DFT results

MACE-MPA-0 (machine-learned potential) gives tetragonal CuLiO (space group No. 139) a ΔE_f of -1.29 eV atom⁻¹. When it is measured, the formation enthalpy is -391.9 kJ/mol (powder, 298 K, oxide melt drop solution calorimetry). DFT-PBE gives ZrSnC2 (space group P-4m2) a volume per atom of 16.7 Å^3/atom. DFT-PBEsol gives a neutral Tiᵢ center in Ti₂CSn MAX phase (32-site supercell, all Δμ = 0 relative to the elemental phases) (remark: doubtful: it includes the strain energy of another functional's geometry) a formation energy E_f of 5.54 eV. DFT-PBEsol gives a neutral Vac_Te center in a sheet of GaTe (supercell size: 36 atoms) (remark: doubtful) a CBM depth below vacuum of 4.63 eV. r2SCAN+D3(BJ) predicts that a sheet of 1T-PtSe2 (space group P-3m1) (1 layer) has a mean nearest-neighbour distance of 2.508 Å, a thickness d from the bottommost to the topmost atom of 2.651 Å and a unit-cell parameter a of 3.688 Å. DFT-PBEsol predicts that monoclinic SnGe₅C₆ (space group No. 8) has a ΔE_f of 0.47 eV atom⁻¹. DFT-PBEsol predicts that hexagonal CoRh (space group No. 187) has a volume per atom of 12.3 Å^3/atom. DFT-PBE gives monoclinic Sb₂SeTe₂ (space group No. 11) a unit-cell parameter a of 7.369 Å, a lattice constant b of 4.251 Å, a lattice constant c of 10.87 Å, a crystallographic density D_x of 5.793 g/cm3, a mean nearest-neighbour distance of 2.886 Å and an interaxial angle β in the conventional cell of 103.4 °. DFT-PBEsol gives an Ag_Li center (site 1 of 2) in orthorhombic ordered LiGa₀.₅Al₀.₅O₂ (space group No. 20) (substituted fraction x = 1/8) a unit-cell parameter a of 7.492 Å, a lattice constant b of 7.445 Å, a lattice constant c of 6.422 Å, a mean dopant-site bond length (CN = 4) of 2.288 Å and a lattice volume change on a per-atom basis of 3.423 %. DFT-PBEsol gives a (001)-oriented cristobalite-type GeO₂ surface (space group No. 92) (14.4 Å slab) a CBM depth below vacuum of 5.96 eV. PBE+rVV10L gives the (001) surface of bcc Fe (space group Im-3m) (9.9 Å film) (remark: doubtful: it includes the strain energy of another functional's geometry) an E_surf of 2.92 J m⁻². Experimentally, Fe (Im-3m) has a mean surface energy of 2 J/m² (rounded value). DFT-r2SCAN gives a (001)-oriented tetragonal ordered Sn₀.₅Ge₀.₅O₂ surface (space group No. 113) (18.3 Å slab) (remark: doubtful: it includes the strain energy of another functional's geometry) an E_surf of 2.62 J m⁻². PET-MAD-S 1.6+D3(BJ) (machine-learned potential) gives monoclinic ordered YGa₀.₇₅Al₀.₂₅N₂ (space group No. 6) a B_0 of 118 GPa. DFT-PBE gives Zr substituting for Hf in HfTaNbC3 (space group P-3m1) (1 in 6) a unit-cell parameter a of 3.210 Å, a lattice constant c of 15.70 Å, a mean dopant-site bond length (CN = 6) of 2.314 Å and a lattice volume change on a per-atom basis of 0.220 %. DFT-PBEsol predicts that monoclinic ordered Ta₀.₅Nb₀.₅P (space group No. 8) has a DOS within ~0.4 eV of E_F of 0.208 states/eV per atom. DFT-r2SCAN predicts that a (11-20)-oriented trigonal Bi₂SrO₆ surface (space group No. 162) (11.1 Å slab) has an E_surf of 1.07 J m⁻². DFT-PBE predicts that a neutral C vacancy in SiC (space group I-4m2) (under -1.2% of biaxial strain in the (001) plane, 32-atom cell, Si-rich) has a formation energy E_f of 3.45 eV. DFT-PBEsol predicts that a (11-20)-oriented rhombohedral Ga₂NAs surface (space group No. 160) (7.2 Å slab) has a valence band maximum below the vacuum level of 4.60 eV. PET-MAD-S 1.6 (machine-learned potential) predicts that a (110)-oriented zinc blende GaSb surface (space group No. 216) (6.6 Å slab) has an E_surf of 0.59 J m⁻². DFT-PBEsol gives a slab cut parallel to the (0001) plane of La (approx. thickness 12 Å, Y instead of the outermost La) a theoretical bandgap energy of 0.00 eV. PBE+D3(BJ) gives a two-dimensional structure of monoclinic ordered Ta₀.₅Nb₀.₅SSe (space group No. 8) (number of layers: 2) a DOS within ~0.2 eV of E_F of 0.696 states/eV per atom. PBE0@PBE gives a (110)-oriented zinc blende GaP surface (7.8 Å slab) a valence band maximum below the vacuum level of 6.16 eV. In the lab, the (110) surface of GaP (F-43m) shows an ionisation energy of 6.01 eV ((110) face). LDA (VWN) gives a Zn_Ga center in wurtzite GaN (space group No. 186) (25% Zn doping) (remark: doubtful) a total spin magnetic moment of the cell of 0.000 μ_B and a maximum site-projected spin moment of 0.000 μ_B. DFT-PBEsol gives monoclinic ordered Al₀.₅Ga₀.₅As (space group No. 8) a ΔE_f of -0.37 eV atom⁻¹. DFT-PBEsol gives a (110)-oriented tetragonal MnCoFe₂ surface (space group No. 123) (5.9 Å slab) a theoretical bandgap energy of 0.00 eV. AM05 predicts that a (010)-oriented orthorhombic ordered PtGe₀.₅Si₀.₅ surface (space group No. 26) (18.3 Å slab) has a DOS within ~0.2 eV of E_F of 0.390 states/eV per atom. MACE-MPA-0 (machine-learned potential) predicts that rhombohedral B₂SbAs (space group No. 160) has a volume per atom of 16.2 Å^3/atom. r2SCAN+D3(BJ) predicts that a neutral Vac_W center in trigonal TaWS₃Se (space group No. 156) (24-site supercell, all Δμ = 0 relative to the elemental phases) has a formation energy E_f of 5.39 eV. DFT-PBE predicts that As substituting for Te in ZnHgSTe (space group R3m) (25% As) has a unit-cell parameter a of 4.226 Å, a lattice constant c of 21.03 Å, a mean dopant-site bond length (CN = 4) of 2.493 Å and a lattice volume change on a per-atom basis of -3.268 %. DFT-HSE06 gives monoclinic CrBr₂ (space group No. 12) (remark: not the ground state; doubtful: the step to a band edge, which was taken from another method's bands, may not hold here) a theoretical bandgap energy of 2.61 eV. DFT-PBE predicts that a (110)-oriented cubic ordered LiMg₀.₅Cd₀.₅ surface (space group No. 225) (4.7 Å slab) (remark: doubtful) has a DOS within ~0.2 eV of E_F of 0.629 states/eV per atom. DFT-PBEsol gives MoWO6 (space group P-1) a volume per atom of 13.4 Å^3/atom.